Simulation summary

tetragonal SnGaLa4Ge4 (P4/m, #83) was studied in SCAN (remark: doubtful), where its electronic density of states near the Fermi level (within about 0.2 eV) equals 0.451 states/eV per atom.
Within DFT (PBEsol), rhombohedral LaRbSe2 (R-3m, #166) is found to have a bulk modulus K of 35 GPa.
Within r2SCAN meta-GGA, hexagonal TiCsI3 (P6_3/mmc, #194) (-1% biaxial strain in the (10-10) plane) (remark: doubtful: the cells may be in different spin or electronic states, so their differences needn't come from the stated change) is found to have an electronic density of states near the Fermi level (within about 0.2 eV) of 0.497 states/eV per atom.
Within MACE-MPA-0 (machine-learned potential), rhombohedral AlIn4P2As3 (R3m, #160) is found to have a shear modulus (VRH average) of 24.96 GPa, a Young's modulus E in the Hill approximation of 66.14 GPa, an elastic constant C11 of 104.1 GPa, an elastic constant C12 of 46.77 GPa, an elastic constant C13 of 37.72 GPa and an elastic constant C33 of 113.6 GPa.
Within PET-OMat-S (machine-learned potential), rhombohedral ordered Hg0.6Cd0.4Se (R-3m, #166) is found to have an E_form of -0.21 eV atom⁻¹.
Within HSE06 hybrid DFT, Sr2Rh4CuSb3 (P-4m2) is found to have a computed E_gap of 0.00 eV.
La3RuGa (Fmmm) was studied in PET-OMat-S (machine-learned potential), where its cell volume per atom equals 26.8 A^3/atom.
Within TASK, monoclinic C7H6N2 (P2_1, #4) is found to have a computed direct gap Eg,dir of 4.136 eV.
Sn2Si5C4Ge3 (R3m) was studied in rev-vdW-DF2, where its computed E_gap equals 0.00 eV.
Within rVV10, triclinic C34H42N6NiS4 (P-1, #2) (at 2 GPa) (remark: doubtful: the cell isn't fully relaxed; without LO-TO splitting) is found to have a highest optical phonon frequency at Γ of 3164 cm-1.
Within DFT (PBEsol), monoclinic Ga5InP2As4 (Pm, #6) (+2.4% biaxial strain in the (001) plane) is found to have a computed direct gap Eg,dir of 0.274 eV.
monoclinic VCsAs2O7 (C2, #5) (+4.5% biaxial strain in the (010) plane, other dimensions held) was studied in CAM-B3LYP, where its computed E_gap equals 6.79 eV.
Nb2WMo5 (Imm2) was studied in MACE-MPA-0 (machine-learned potential), where its frequency of the lowest Γ-point optical mode (negative values denote imaginary frequencies) equals 97.67 cm-1.
trigonal Mo2ZnMgP4 (P-3m1, #164) was studied in PBEsol+DMFT, where its largest persistent d-electron local moment in the paramagnet equals 0.099 Bohr magnetons, its largest instantaneous d-shell moment m_inst equals 1.753 Bohr magnetons and its quasiparticle mass enhancement factor m*/mb equals 1.108.
Within MEAM (force field), tetragonal Ni2CoFe5 (I4/mmm, #139) is found to have a cell volume per atom of 11.6 A^3/atom.
tetragonal HfTa3O8 (I4/mmm, #139) was studied in DFT (PBEsol), where its E_form equals -2.66 eV atom⁻¹.
Within MACE-MPA-0+D3(BJ) (machine-learned potential), orthorhombic ReRb3O4 (Imm2, #44) (+1.2% uniaxial strain along [001]) (remark: doubtful: it relaxed to a cell whose proportions differ from the given one's by over 8%) is found to have an energy difference ΔE with respect to the unstrained lattice of 0.310 meV per atom and a σ_uniaxial (tensile > 0) of 0.368 GPa.
C10H6B2F4N4 (C2/m) (at 6 GPa) was studied in r2SCAN+rVV10, where its harmonic mean of the directional hole effective masses equals 4.269 m_0.
Within DFT (PBEsol), trigonal PtCo2TiSi5 (P3m1, #156) (on the lattice of TiCo2NiSi5) is found to have an electronic density of states near the Fermi level (within about 0.2 eV) of 0.399 states/eV per atom.
Within r2SCAN meta-GGA, hexagonal ZnMn6Ge (P-6m2, #187) is found to have a magnetic moment per atom of 1.52 μ_B/atom.
orthorhombic VTaB4 (Pmma, #51) was studied in DFT (PBEsol), where its bulk modulus K equals 306 GPa.
Within GAM, cubic AuFe (Pm-3m, #221) (remark: not the ground state) is found to have a cell volume per atom of 16.1 A^3/atom.
Within MACE-MPA-0 (machine-learned potential), ScGa (Pnma) (on the lattice of ScSi) is found to have a bulk modulus K of 123 GPa.
Within r2SCAN meta-GGA, tetragonal RhMoTi2 (P4/mmm, #123) (P4/mmm order with 33% unlike pairs) is found to have a cell volume per atom of 15.2 A^3/atom.
Within GAM, rhombohedral ordered Mo0.5W0.5B2 (R-3m, #166) (R-3m order with 0% unlike pairs) is found to have an E_form of -0.55 eV atom⁻¹.
Within r2SCAN+D3(BJ), monoclinic PdTa2S6 (C2/m, #12) (+3% biaxial strain in the (100) plane) is found to have a unit-cell parameter a of 11.93 Å, a unit-cell parameter b of 3.375 Å, a lattice parameter c of 10.26 Å, a mass per unit volume of 6.021 g/cm³, a mean NN distance of 2.407 Å and a shortest S nearest-neighbour distance of 2.330 Å. As measured, PdTa2S6 (C2/m) has a = 11.787, b = 3.272, c = 9.971 Å (diffraction, on the paper's own axes).
Within LC-ωPBE, tetragonal Bi2NiRuHf2 (I-42d, #122) is found to have a frequency of the lowest Γ-point optical mode (negative values denote imaginary frequencies) of 76.84 cm-1.
AlMo5 (Cmmm) was studied in r2SCAN meta-GGA, where its electronic density of states near the Fermi level (within about 0.2 eV) equals 0.787 states/eV per atom.
zircon-type yttrium orthovanadate was studied in DFT (PBEsol), where its shear modulus (VRH average) equals 50.70 GPa, its Young's modulus E in the Hill approximation equals 135.5 GPa, its elastic constant C11 equals 248.2 GPa, its elastic constant C12 equals 50.71 GPa and its elastic constant C13 equals 87.29 GPa. Experiment gives YVO4 (I41/amd) a Young's modulus of 133 GPa, a C11 of 244.5 GPa (zircon, 300 K, ultrasonic), a C12 of 48.9 GPa and a C13 of 81.2 GPa.
monoclinic TaLaSrBaO6 (Cm, #8) was studied in r2SCAN meta-GGA, where its median photon energy of the optical transitions equals 8.574 eV.
Within DFT (PBEsol), LaInOSe2 (Aem2) is found to have a cell volume per atom of 22.4 A^3/atom.
Within optB86b-vdW+SOC, tetragonal AgNiPt4 (P4/mmm, #123) (spins alternating (110) planes) is found to have a highest spin magnetic moment among all atomic sites of 0.243 Bohr magnetons and a maximum absolute m_orb over all atomic sites of 0.004 Bohr magnetons.